At the WC level, GaScY₂N₄ [P4mm, no. 99] shows a calculated band gap of 0.30 eV.
At the B3LYP level, KInF4 [I-4m2] shows a calculated band gap of 6.49 eV.
At the MS2 level, AlEr₃N [Pm3̄m, no. 221] shows a calculated band gap of 0.00 eV.
At the r²SCAN level, Zn₂CoMo [P4/mmm, no. 123] shows a calculated band gap of 0.00 eV.
According to GGA-PBE, Co₂GeSi [P2₁, no. 4] (+2% [100] uniaxial strain, lateral dimensions fixed) has a calculated band gap of 0.00 eV.
According to GGA-PBE, Hf3TiN4 [Pmm2] has a calculated band gap of 0.00 eV.
At the GGA-PBEsol level, NiAgTlF₄ [I4mm, no. 107] shows a calculated band gap of 0.53 eV.
According to GGA-PBEsol, NaLaRu2O6 [Fm-3m] has a calculated band gap of 0.00 eV.
At the HSE06@PBE level, ZnSnO₂ [P4mm, no. 99] shows a calculated band gap of 2.22 eV.
At the vdW-DF2 level, InB₇N₈ [Imm2, no. 44] shows a calculated band gap of 0.52 eV.
Measurements on unstrained GaAgS2 (I-42d) find a band gap of 2.73 eV. According to LDA, chalcopyrite GaAgS₂ (+2% equibiaxial strain in (001), other strain components zero) has a calculated band gap of 0.71 eV.
According to LDA, a sheet of WMoTe4 has a calculated band gap of 1.04 eV.
At the LAK level, Ti₂Sr₂O₃Se₃ [Cmmm, no. 65] shows a calculated band gap of 0.35 eV.
At the GW (G0W0@PBEsol) level, ScLiO₂ [I4₁/amd, no. 141] shows a calculated band gap of 6.29 eV.
As measured, Cd2Re2O7 (Fd-3m) has a band gap of 0 eV (pyrochlore, a metal, no gap). At the GGA-PBEsol level, Cd2Re2O7 [Fd-3m] shows a calculated band gap of 0.00 eV.
In the lab, unstrained NiSi (Pnma) shows a band gap of 0 eV (metallic, no gap). At the GGA-PBEsol level, B20 NiSi [P2₁3, no. 198] (+1.2% uniaxial deformation along [001]) shows a calculated band gap of 0.00 eV.